Computed values

PET-OMat-S (machine-learned potential) predicts that Mg₂As₂O₇ [C2/m] (at 15 gigapascals) has an atomic volume of 11 Å^3/atom. Experiment gives Mg2As2O7 (C2/m) at ambient pressure a volume of 11.77 Å³/atom (diffraction).